We ran full matrix elements in PBEsol, on HSE06's bands on Rb2Sn2S3 (space group I213) and found that its electron mobility from full matrix elements is 40 cm²/(V s) and its hole mobility from full matrix elements is 68 cm²/(V s).
When HfTiB4 (space group Immm) is calculated with r²SCAN, the resistivity at 300 K is 6 μΩ cm.
When Cu2In2SeS3 (space group C2) is calculated with HSE, the magnetic moment is 0.0 μB/atom.
We ran r²SCAN+U on CsNiO2 (space group Cmce) and found that its density is 4.53 g/cm³.
We ran r²SCAN on Mn7CoBi4Sb4 (space group C2/m) and found that its magnetic moment is 1.7 μB/atom.
When MgTi3N4 (space group Pm-3m) is calculated with r²SCAN, the spin polarisation of the current, negative for the minority spin is 0.00 %, the lowest plasma frequency of any direction is 5.61 eV, the highest plasma frequency of any direction is 5.61 eV, the resistivity times mean free path is 11.0 10⁻¹⁶ Ω m², the resistivity times mean free path, along the best axis is 11.0 10⁻¹⁶ Ω m² and the resistivity times mean free path, along the worst axis is 11.0 10⁻¹⁶ Ω m².
We ran r²SCAN+rVV10 on NaTlGa2Te3 (space group C2/m) and found that its calculated least direct gap is 1.18 eV.
When HoCo2B2 (space group I4/mmm) is calculated with r²SCAN, the formation energy is -0.6 eV/atom.
When WSi2 (space group P63/mmc) is calculated with rev-vdW-DF2, the volume is 16 Å³/atom. As measured, WSi2 (I4/mmm) has a volume of 13.48 Å³/atom (diffraction).
When Be2SeS (space group Pna21) is calculated with r²SCAN, the lattice thermal conductivity along a at 300 K by the Boltzmann equation in r2SCAN is 41.49 W/(m K), the lattice thermal conductivity along b at 300 K by the Boltzmann equation in r2SCAN is 40.92 W/(m K), the lattice thermal conductivity along c at 300 K by the Boltzmann equation in r2SCAN is 47.56 W/(m K), the free path beyond which half of the heat is carried at 300 K by the Boltzmann equation in r2SCAN is 335.0 nm, the mean lattice thermal conductivity with one isotope of each element at 300 K by the Boltzmann equation in r2SCAN is 49.72 W/(m K) and the share of the heat-carrying phonons' scattering that is by four-phonon collisions at 300 K by the Boltzmann equation in r2SCAN is 3.0 %.
When Na3SnBi2 (space group P4/mmm) is calculated with r²SCAN+rVV10, for the best-conducting or the mean polarisation, the energy of the lowest plasmon for the best-conducting or the mean polarisation is 3.62 eV.
When GeB2O5 (space group C2) is calculated with r²SCAN, the Debye mean of the sound speeds is 5.26 km/s, the highest sound speed in any direction is 8.39 km/s, the lowest sound speed in any direction is 3.75 km/s, the acoustic impedance of a polycrystal is 27.9 MRayl and the least lattice thermal conductivity at 300 K by Cahill's model is 1.54 W/(m K).